First-principles data

Formula, Space group, System, Method, Remark, Highest Γ-point phonon frequency [cm-1], measured
B2 CdAg, -, (001) in-plane biaxial strain of +0.75%, DFT (r2SCAN), without LO-TO splitting, 129, -
TlPdSr, P-62m, -, hybrid DFT (HSE06), without LO-TO splitting, 130, -
Cd4ZnS4Se, R3m, -, Stillinger-Weber (force field), without LO-TO splitting, 423, -
ScNi2InN, P4/mmm, -, DFT (PBEsol), without LO-TO splitting, 594, -
TaHf2VSi4, Pmmm, -, PET-OMAD-S (machine-learned potential), without LO-TO splitting, 381, -
Rh3Pu, Pm-3m, "+3.6% (111) biaxial strain, out-of-plane dimension fixed", PET-OMat-S (machine-learned potential), without LO-TO splitting, 144, -
HgGe2SnS4, Cmmm, -, PET-MAD-S 1.6 (machine-learned potential), without LO-TO splitting, 214, -
C24H18N6, P-1, P = 1 GPa, rVV10, without LO-TO splitting, 3188, -
NbWCu2Al4, C2, -, MACE-MPA-0 (machine-learned potential), without LO-TO splitting, 383, -
crystalline borazine (BNH2), -, P = 0.5 GPa, PET-MAD-S 1.6+D3(BJ) (machine-learned potential), without LO-TO splitting, 3564, "BNH2 (P43212) at ambient pressure: highest zone-centre phonon 3442 cm⁻¹ (105 K, ATR infrared spectroscopy)"
AuPb2O2I, R-3m, -, DFT (LDA), without LO-TO splitting, 574, -
C3H5F5NNb, Pna21, -, r²SCAN+D3(BJ), without LO-TO splitting, 3168, -
hanawaltite (Hg7O3Cl2), -, (001) in-plane biaxial strain of -1%, DFT (r2SCAN), without LO-TO splitting, 569, -
MgAu3Mn, P21/m, -, SevenNet-0 (machine-learned potential), without LO-TO splitting, 231, -
PtRuTaMg, F-43m, -, DFT (PBEsol), without LO-TO splitting, 315, -
In4Rh6NbTi, Cmmm, -, PET-MAD-S 1.6 (machine-learned potential), doubtful: it relaxed to a cell whose proportions differ from the given one's by over 8%; without LO-TO splitting, 262, -
CuSi2, Fm-3m, -, DFT (LDA), without LO-TO splitting, 240, -
C6H12N4O8Sn, P-1, -, rVV10, without LO-TO splitting, 3247, -
Cu3Ni2, Immm, -, EAM (force field), without LO-TO splitting, 285, -
ZnSnTe2, P3m1, -, PET-MAD-S 1.6+D3(BJ) (machine-learned potential), without LO-TO splitting, 214, -
NaSbSeTe, R3m, -, PET-OMAD-S (machine-learned potential), without LO-TO splitting, 177, -
Sc2MgSiO6, P-6m2, -, rigid-ion Morse (force field), without LO-TO splitting, 988, -
W2CoNiAl4, P4mm, -, PET-OMat-S (machine-learned potential), without LO-TO splitting, 359, -
La2Si2O7 (lanthanum pyrosilicate), C2/m, -, SevenNet-l3i5+D3(BJ) (machine-learned potential), without LO-TO splitting, 1014, -